First-principles data

Within GGA-PBEsol, In2GaAlN4 (I-4) (remark: without LO-TO splitting) is found to have a highest phonon wavenumber at q = 0 (without LO–TO splitting) of 670 cm^-1.
Within PET-OMat-S (machine-learned potential), LaEuAl8 (Cmmm) (remark: without LO-TO splitting) is found to have a highest phonon wavenumber at q = 0 (without LO–TO splitting) of 385 cm^-1.
Within GFN1-xTB (tight binding), wurtzite indium(III) nitride (-0.75% equibiaxial strain in (11-20)) (remark: without LO-TO splitting) is found to have a highest phonon wavenumber at q = 0 (without LO–TO splitting) of 436 cm^-1. Measurements on InN (F-43m) find a highest zone-centre phonon of 457 cm⁻¹ (film, Raman scattering).
Within GGA-PBE, delta-titanium mononitride (+3% [001] uniaxial strain) (remark: without LO-TO splitting) is found to have a highest phonon wavenumber at q = 0 (without LO–TO splitting) of 514 cm^-1.
CuSn2 (I4/mmm) was studied in PBE+D3(BJ) (remark: without LO-TO splitting), where its highest phonon wavenumber at q = 0 (without LO–TO splitting) equals 134 cm^-1.
Within GGA-PBE, LiNaClBr (R3m) (+1.5% biaxial strain in the (0001) plane) (remark: without LO-TO splitting) is found to have a highest phonon wavenumber at q = 0 (without LO–TO splitting) of 279 cm^-1.
HgSiO3 (R32) was studied in SevenNet-l3i5 (machine-learned potential) (remark: without LO-TO splitting), where its highest phonon wavenumber at q = 0 (without LO–TO splitting) equals 775 cm^-1.
Within GGA-PBEsol, TiGa (P4/nmm) (on the lattice of TiAl) (remark: without LO-TO splitting) is found to have a highest phonon wavenumber at q = 0 (without LO–TO splitting) of 228 cm^-1.
Within PET-MAD-S 1.6 (machine-learned potential), ordered AlP0.25Sb0.5As0.25 (Pmm2) (P = 2 GPa) (remark: without LO-TO splitting) is found to have a highest phonon wavenumber at q = 0 (without LO–TO splitting) of 399 cm^-1.
AuCl (P63mc) was studied in r2SCAN meta-GGA (remark: without LO-TO splitting), where its highest phonon wavenumber at q = 0 (without LO–TO splitting) equals 310 cm^-1.
Within DFT-LDA, cassiterite (stannic oxide) (+0.8% equibiaxial strain in (001)) (remark: without LO-TO splitting) is found to have a highest phonon wavenumber at q = 0 (without LO–TO splitting) of 735 cm^-1. Measurements on unstrained SnO2 (P42/mnm) find a highest zone-centre phonon of 781 cm⁻¹ (Raman).
Within PET-OMat-S (machine-learned potential), TiNbO4 (Pmn21) (remark: without LO-TO splitting) is found to have a highest phonon wavenumber at q = 0 (without LO–TO splitting) of 665 cm^-1.
ordered Ga0.75Al0.25P0.75Sb0.25 (Pmm2) was studied in GFN1-xTB (tight binding) (remark: without LO-TO splitting), where its highest phonon wavenumber at q = 0 (without LO–TO splitting) equals 369 cm^-1.
AgPO3 (silver(I) metaphosphate) (Fd-3m) was studied in GGA-PBEsol (remark: without LO-TO splitting), where its highest phonon wavenumber at q = 0 (without LO–TO splitting) equals 824 cm^-1.
Within GGA-PBEsol, ordered In0.5Al0.5Sb (P-4m2) (+1% [100] uniaxial strain) (remark: without LO-TO splitting) is found to have a highest phonon wavenumber at q = 0 (without LO–TO splitting) of 305 cm^-1.
B1 lithium chloride (ε = +1.6% along [001], all other strain components zero) was studied in GGA-PBEsol (remark: without LO-TO splitting), where its highest phonon wavenumber at q = 0 (without LO–TO splitting) equals 212 cm^-1. Experiment gives LiCl (Fm-3m) a highest zone-centre phonon of 201 cm⁻¹ (film, far-infrared transmission).
Within PET-OMat-S (machine-learned potential), PdCo2MnNi4 (P-4m2) (remark: without LO-TO splitting) is found to have a highest phonon wavenumber at q = 0 (without LO–TO splitting) of 264 cm^-1.
Within CHGNet 0.3.0 (machine-learned potential), chalcopyrite AgGaSe2 (I-42d) (remark: without LO-TO splitting) is found to have a highest phonon wavenumber at q = 0 (without LO–TO splitting) of 168 cm^-1. Experimentally, it has a highest zone-centre phonon of 252 cm⁻¹ (by infrared spectroscopy).
Within MACE-MPA-0 (machine-learned potential), HfNb3Se8 (Cmmm) (remark: without LO-TO splitting) is found to have a highest phonon wavenumber at q = 0 (without LO–TO splitting) of 220 cm^-1.
cubic SrTiO3 (Pm-3m) was studied in PET-OMAD-S+D3(BJ) (machine-learned potential) (remark: without LO-TO splitting), where its highest phonon wavenumber at q = 0 (without LO–TO splitting) equals 543 cm^-1. Experiment gives SrTiO3 (Pm-3m) a highest zone-centre phonon of 544 cm⁻¹ (cubic perovskite, single crystal, 300 K, infrared ellipsometry).
A 2D form of TlGaTe2 (thallium gallium ditelluride) was studied in GGA-PBEsol (remark: without LO-TO splitting), where its highest phonon wavenumber at q = 0 (without LO–TO splitting) equals 234 cm^-1.
CsCl-type TiZn (+1.6% equibiaxial strain in (001)) was studied in GGA-PBEsol (remark: without LO-TO splitting), where its highest phonon wavenumber at q = 0 (without LO–TO splitting) equals 229 cm^-1.
Within MACE-MPA-0 (machine-learned potential), Fe2CoPd (Cmmm) (remark: without LO-TO splitting) is found to have a highest phonon wavenumber at q = 0 (without LO–TO splitting) of 237 cm^-1.
Within PET-OMat-S (machine-learned potential), ordered PbS0.2Se0.8 (R3m) (remark: doubtful: it relaxed to a cell whose proportions differ from the given one's by over 8%; without LO-TO splitting) is found to have a highest phonon wavenumber at q = 0 (without LO–TO splitting) of 203 cm^-1.
ordered InSe0.75S0.25 (P3m1) was studied in r2SCAN+D3(BJ) (remark: without LO-TO splitting), where its highest phonon wavenumber at q = 0 (without LO–TO splitting) equals 267 cm^-1.
Sc2GaN3 (Immm) was studied in GGA-PBE (remark: without LO-TO splitting), where its highest phonon wavenumber at q = 0 (without LO–TO splitting) equals 578 cm^-1.
CdPd2 (Fd-3m) was studied in r2SCAN meta-GGA (remark: without LO-TO splitting), where its highest phonon wavenumber at q = 0 (without LO–TO splitting) equals 309 cm^-1.
Within GGA-PBEsol, ordered Ge0.75Si0.25 (P3m1) (remark: without LO-TO splitting) is found to have a highest phonon wavenumber at q = 0 (without LO–TO splitting) of 396 cm^-1.
CuBiSCl2 (Cmcm) was studied in GGA-PBE (remark: without LO-TO splitting), where its highest phonon wavenumber at q = 0 (without LO–TO splitting) equals 310 cm^-1.
Within AM05, MgSc2C2 (P-6m2) (-1% equibiaxial strain in (0001)) (remark: without LO-TO splitting) is found to have a highest phonon wavenumber at q = 0 (without LO–TO splitting) of 619 cm^-1.
chalcopyrite zinc tin diarsenide (I-42d) (P = 6 GPa) was studied in revPBE (remark: without LO-TO splitting), where its highest phonon wavenumber at q = 0 (without LO–TO splitting) equals 271 cm^-1.
fluorite cadmium(II) fluoride was studied in DFT-LDA (remark: without LO-TO splitting), where its highest phonon wavenumber at q = 0 (without LO–TO splitting) equals 321 cm^-1. Experimentally, CdF2 (Fm-3m) has a highest zone-centre phonon of 315 cm⁻¹ (300 K, Raman scattering).